{"formula": "MnBi2Te4", "sg": "R-3m", "case": "sheet, 2 layers", "xc": "r2SCAN+rVV10", "magnetic moment [μB per atom]": 0.71}
{"formula": "EuAg₂Au₃", "sg": "P6/mmm", "xc": "PBE", "magnetic moment [μB per atom]": 1.17}
{"formula": "(110)-oriented L10 FePt surface", "sg": "P4/mmm", "case": "5.7 Å film", "xc": "PBEsol", "magnetic moment [μB per atom]": 1.72}
{"formula": "ilmenite (TiFeO₃)", "case": "(0001) facet, 9.2 Å film", "xc": "PBEsol", "magnetic moment [μB per atom]": 0.80}
{"formula": "Sc₂FeCoO₆", "sg": "R3", "xc": "HSE06", "magnetic moment [μB per atom]": 0.50}
{"formula": "VWO₅", "sg": "Pm", "xc": "SCAN", "magnetic moment [μB per atom]": 0.13}
{"formula": "(101)-oriented Co₂B surface", "sg": "I4/mcm", "case": "7.9 Å film", "xc": "PBEsol", "magnetic moment [μB per atom]": 0.69}
{"formula": "L10 FePd", "sg": "P4/mmm", "experiment": "Fe0.5Pd0.5 (alloy, Fm-3m): saturation moment per atom 1.604 μB", "xc": "PBE", "magnetic moment [μB per atom]": 1.61}
{"formula": "(001)-oriented rutile VO₂ surface", "sg": "P4₂/mnm", "case": "4.3 Å film", "xc": "vdW-DF2", "magnetic moment [μB per atom]": 0.11}
{"formula": "LuFe2B2C", "sg": "Fmmm", "xc": "PBE", "magnetic moment [μB per atom]": 0.51}
{"formula": "(100)-oriented CoCu surface", "sg": "C2/m", "case": "16.2 Å film", "xc": "PBEsol", "magnetic moment [μB per atom]": 0.77}
{"formula": "CrGe₂Se₃", "sg": "Immm", "xc": "LDA", "magnetic moment [μB per atom]": 0.67}
{"formula": "(10-10)-oriented PdNi surface", "sg": "R-3m", "case": "5.4 Å film", "xc": "PBEsol", "magnetic moment [μB per atom]": 0.58}
{"formula": "ZnCdNi4O8", "sg": "F-43m", "xc": "PBEsol", "magnetic moment [μB per atom]": 0.28}
{"formula": "AgCrSe2", "sg": "R3m", "case": "(11-20) surface, 7.5 Å film", "xc": "PBEsol", "magnetic moment [μB per atom]": 0.75}
{"formula": "IrCo₃", "sg": "P-6m2", "xc": "r2SCAN", "magnetic moment [μB per atom]": 1.49}